Computed values

| crystal | symmetry | system | theory | result | experimental value |
|---|---|---|---|---|---|
| zinc-blende CdS | F-43m | C substituting for S, 1 in 16 | LDA | computed widest gap near the Fermi level 0.532 eV; computed gap between filled and empty levels 0.000 eV | undoped CdS (F-43m): band gap = 2.5 eV |
| pyrochlore gadolinium stannate | - | Ge on the Sn site, 1 out of 8 | EV93 | net spin moment of the cell 56 μB; largest spin moment on one atom 6.754 μB | - |